Within HISS, a Hg atom occupying an Al lattice site (next to 6 Al, 3 Ta and 3 Ti) in Al2 C3 Ta2 Ti3 (R3m, No. 160) (1/8 substitution) is found to have a mean density of states in a window of roughly ±0.4 eV centred on EF of 0.247 states/eV per atom.
Within TASK, the Co3 Ge2 Zn2(0001) surface (R3̄m, No. 166) (6.4 Å thick layer) is found to have a mean density of states in a window of roughly ±0.2 eV centred on EF of 0.490 states/eV per atom.
Within HISS+SOC, Pt1 S2 (Fd3̄m, No. 227) is found to have a computed E_gap of 2.51 eV. In the lab, Pt1 S2 (P-3m1) shows a band gap of 0.7 eV (powder, quoted from Hulliger).
The (111) surface of Po (Pm-3m) (11.4 Å film) was studied in HSE12s (remark: doubtful), where its mean density of states in a window of roughly ±0.2 eV centred on EF equals 0.706 states/eV per atom.
Within PET-OMat-S (machine-learned potential), Fe2 Ge1 (P6̄2m, No. 189) is found to have a K0 of 121 GPa.
Within HSE06, a neutral Ir vacancy in Mg3Y4Ir (P4/mmm) (32-atom cell) is found to have a mean density of states in a window of roughly ±0.4 eV centred on EF of 0.693 states/eV per atom.
A neutral Sn monovacancy (site 3 of 3) in Ir3 La2 Pt1 Sn4 (P4̄m2, No. 115) (30-atom cell, μi = μi(pure element)) was studied in r2SCAN, where its ΔEf equals 2.55 eV.
A (112̄0) surface slab of Cu2 Mg1 Se2 (approximately 8 Å thick, indexed in the ordered unit cell, with Te on the outermost Se sites) was studied in HSE12, where its computed minimum direct energy gap equals 1.816 eV.